Formula  Symmetry  System  Theory  Remark  Volume [Å^3/atom]  expt.
ordered Ge₀.₂₅Si₀.₇₅  P3m1  uniaxial [0001] strain of +0.8%  MACE-MPA-0 (machine-learned potential)  -  21.3  -
HfNb  Pm-3m  -  PET-OMAD-S (machine-learned potential)  -  19.2  -
α-copper indium selenide  -  uniaxial [110] strain of +1.5%  MACE-MPA-0 (machine-learned potential)  -  25.6  unstrained CuInSe2 (I-42d): volume = 24.29 Å³/atom (diffraction)
ordered Cs₀.₅Na₀.₅F  P4/mmm  -  PET-OMat-S (machine-learned potential)  -  22.9  -
ordered SnS₀.₅Se₀.₅  Pmm2  -  PET-MAD-S 1.6 (machine-learned potential)  doubtful: it relaxed to a cell whose proportions differ from the given one's by over 8%  27.5  -
ordered W₀.₅Mo₀.₅Co₃  P-6m2  uniaxial [11-20] strain of -1.5%  DFT-PBE  -  11.4  -
rock-salt AgF  Fm-3m  +1% biaxial strain in the (110) plane  DFT-PBEsol  -  14.5  unstrained AgF (Fm-3m): volume = 14.89 Å³/atom (diffraction)
CdZn3Te4  P-43m  -  Stillinger-Weber (force field)  -  29.7  -
AsNi₂Pb  Pnma  -  DFT-PBE  -  16.6  -
tetragonal strontium titanium oxide  I4/mcm  uniaxial [001] strain of -1.5%  DFT-PBEsol  -  11.7  unstrained SrTiO3 (I4/mcm): volume = 11.84 Å³/atom (diffraction)
Nb2W2Mo  C2/m  -3% biaxial strain in the (001) plane  DFT (LDA)  -  15.6  -
ordered Ta₀.₅Nb₀.₅P  Pmm2  -  DFT-PBE  -  16.0  -
Cu₆Se₅Te  P3m1  biaxially strained by -2% in the (0001) plane  DFT-PBE  -  20.5  -
PbSnSeTe  P4/mmm  -2% biaxial strain in the (001) plane  DFT-PBE  -  30.7  -
cubic CsPbBr3  Pm-3m  -1% biaxial strain in the (111) plane  DFT-PBE  -  43.0  unstrained CsPbBr3 (Pm-3m): volume = 40.45 Å³/atom (diffraction)
cubic chromium mononitride  -  -  DFT (LDA)  not the ground state  7.9  volume = 8.92 Å³/atom (diffraction)